Calculated properties

Calculations on In<sub>2</sub>SrSbP (P6<sub>3</sub>mc) with PBE yield a bulk modulus of 39 GPa.

With PBEsol, we obtain for In<sub>3</sub>GaO<sub>6</sub> (R3) a volume of 11.9 Å³ per atom.

Calculations on CuLi<sub>2</sub>Sb (F-43m) (biaxially strained by +2% in the (001) plane) with r²SCAN yield a lowest optical phonon at the zone centre (negative if imaginary) of 118.3 cm⁻¹.

With r2SCAN+rVV10, we obtain for NbTa<sub>2</sub>VN<sub>4</sub> (P3m1) (pressurized to 6 GPa) a density of states within about 0.2 eV of the Fermi level of 0.296 states/eV per atom.

Calculations on Ni with LDA yield a density of states within about 0.2 eV of the Fermi level of 1.651 states/eV per atom, a mean Fermi velocity of 2.839 10⁵ m/s, a spin polarisation near the Fermi level of -78.43 %, a shear modulus (Hill average) of 111.3 GPa, a Young's modulus (Hill average) of 290.8 GPa and an elastic constant C11 of 342.9 GPa. As measured, it has a shear modulus of 76 GPa (electroformed), a Young's modulus of 200 GPa (fcc) and a C11 of 246.5 GPa (fcc).

Calculations on TiNbN2 (P4/mmm) (+1% uniaxial strain along [110]) with PBE yield a volume of 10.3 Å³ per atom.

Calculations on MgSiAs<sub>2</sub> (R-3m) (biaxially strained by +2% in the (0001) plane) with PBEsol yield a density of states within about 0.2 eV of the Fermi level of 0.468 states/eV per atom, a mean Fermi velocity of 5.923 10⁵ m/s, an energy relative to the unstrained cell of 7.122 meV/atom and a mean in-plane stress, positive in tension of 2.866 GPa.

With r²SCAN, we obtain for AlGaN<sub>2</sub> (P3m1) (biaxially strained by -0.5% in the (0001) plane) a volume of 11.0 Å³ per atom.

With PW91, we obtain for HfSiO<sub>4</sub> (Cmmm) a formation energy of -2.88 eV per atom. As measured, HfSiO4 (hafnon (zircon structure), I41/amd) has a formation enthalpy of -2050.6 kJ/mol, or -3.5422 eV/atom (298 K, drop solution calorimetry).

With PBE, we obtain for Ga<sub>2</sub>NSb (P3m1) a volume of 19.7 Å³ per atom.

Calculations on 1T-TiTe<sub>2</sub> (P-3m1) with LDA+SOC yield a density of states within about 0.2 eV of the Fermi level of 0.514 states/eV per atom and a mean Fermi velocity of 4.208 10⁵ m/s.

Calculations on CrFeB<sub>7</sub>C (Pm) with MACE-MPA-0 (machine-learned potential) yield a bulk modulus of 246 GPa.

Calculations on GaIn<sub>2</sub>N<sub>3</sub> (P3m1) (under +1.5% shear between [1-100] and [0001]) with PBE0@PBE yield a calculated smallest direct gap of 1.725 eV.

Calculations on 1T-HfS2 (P-3m1) (-1.5% biaxial strain in the (0001) plane) with PBE+D3(BJ) yield a strain normal to the (0001) plane of 0.528 %.

With PBE, we obtain for NiPtRu<sub>2</sub> (P2/m) a density of states within about 0.2 eV of the Fermi level of 1.550 states/eV per atom and a mean Fermi velocity of 3.003 10⁵ m/s.

Calculations on delta-TiH2 (Fm-3m) (at 4.5 GPa) with MACE-MPA-0 (machine-learned potential) yield a volume of 6.9 Å³ per atom. In experiments on TiH2 (Fm-3m) at ambient pressure, the volume is 7.25 Å³/atom (diffraction).

Calculations on Al<sub>2</sub>ScIn<sub>3</sub>N<sub>6</sub> (P31m) (at the lattice parameters of Ga<sub>3</sub>ScAl<sub>2</sub>N<sub>6</sub>) with PBEsol yield a mean distance to the nearest neighbour of 1.887 Å and a mean distance from the In site to its 4 nearest neighbours of 2.023 Å.

With LDA, we obtain for SnIn<sub>7</sub>Ag<sub>4</sub> (P-43m) a volume of 22.9 Å³ per atom.

With MACE-MPA-0 (machine-learned potential), we obtain for AlGaCu<sub>2</sub>O<sub>4</sub> (P-3m1) (biaxially strained by +1.2% in the (10-10) plane) a lowest optical phonon at the zone centre (negative if imaginary) of 64.33 cm⁻¹.

With PBE, we obtain for a two-dimensional structure of VTe<sub>2</sub> (at the lattice parameters of TaTe<sub>2</sub>) a mean distance to the nearest neighbour of 2.723 Å, a height between the outermost atoms of 3.388 Å and a mean distance from the V site to its 6 nearest neighbours of 2.723 Å.

With r2SCAN+D3(BJ), we obtain for gray selenium (Se) (under +6.75% shear between [1-100] and [0001]) (remark: doubtful: it relaxed to a cell whose proportions differ from the given one's by over 8%) a hole mass (harmonic mean over directions) of 0.333 m_e, an energy relative to the unstrained cell of 7.815 meV/atom and a shear stress of 1.305 GPa. When unstrained Se (trigonal, P3121) is measured, the hole mass is 1.4 m_e (density-of-states).

Calculations on B2 CoFe with PET-OMat-S (machine-learned potential) yield a longitudinal speed of sound in a polycrystal of 5.843 km/s, a transverse speed of sound in a polycrystal of 3.078 km/s and an elastic Debye temperature of 454.1 K.

With HSE03, we obtain for ScGe<sub>2</sub>SbTe<sub>5</sub> (P3m1) a calculated band gap of 0.57 eV.

Calculations on Pt<sub>3</sub>TeSe<sub>5</sub> (P3m1) with vdW-DF-cx yield a calculated band gap of 0.00 eV.

Calculations on willemite-II Si<sub>3</sub>N<sub>4</sub> (I-43d) (biaxially strained by -3% in the (110) plane) with PET-OMAD-S+D3(BJ) (machine-learned potential) yield a volume of 9.1 Å³ per atom. In the lab, unstrained Si3N4 (P63/m) shows a volume of 10.39 Å³/atom (200 K, diffraction).

With PBEsol, we obtain for Zr<sub>2</sub>HfN<sub>3</sub> (P-6m2) (biaxially strained by -0.5% in the (0001) plane) a calculated band gap of 0.00 eV.

Calculations on TiZrHf<sub>2</sub>O<sub>8</sub> (P-42m) (biaxially strained by -0.75% in the (001) plane) with PBEsol yield a lattice constant a of 5.000 Å, a lattice constant c of 5.072 Å, a density of 8.175 g/cm³, a mean distance to the nearest neighbour of 1.984 Å, a shortest distance from Zr to its first shell of neighbours of 2.105 Å and a longest distance from Zr to its first shell of neighbours of 2.284 Å.

Calculations on Sr2PbTiO6 (P4mm) (+1% uniaxial strain along [100]) with PBE yield a mean electron effective mass of 0.30 electron masses.

Calculations on AlAs with GFN1-xTB (tight binding) yield a volume of 21.7 Å³ per atom. In the lab, it shows a volume of 22.67 Å³/atom (diffraction).

Calculations on HgRu<sub>2</sub>Si (P4/mmm) (under uniaxial strain of -2.4% in the [110] direction) with PBEsol yield a volume of 14.4 Å³ per atom.

With WC, we obtain for Hg<sub>2</sub>AsCl (P3m1) a density of states within about 0.2 eV of the Fermi level of 0.279 states/eV per atom and a mean Fermi velocity of 6.721 10⁵ m/s.

Calculations on Ta<sub>5</sub>Ti<sub>3</sub>C<sub>4</sub> (P3m1) (biaxially strained by -2% in the (0001) plane) with PBE yield a density of states within about 0.4 eV of the Fermi level of 0.623 states/eV per atom, an energy relative to the unstrained cell of 16.97 meV/atom and a mean in-plane stress, positive in tension of -10.06 GPa.